When Cs2TlCoICl5 [I4/mmm] is calculated with r2SCAN+rVV10, the volume per atom is 30.9 Å^3/atom. We ran r²SCAN on Al3NbO6 [No. 12] (spin-unpolarized) and found that its volume per atom is 10.2 Å^3/atom. We ran optB86b-vdW on CO2 [Ima2] and found that its volume per atom is 12.7 Å^3/atom. In experiments on CO2 (Pa-3), the volume is 14.82 Å³/atom (150 K, diffraction). When Sb2As2Se3 [R-3m] is calculated with r2SCAN+D4, the volume per atom is 25.6 Å^3/atom.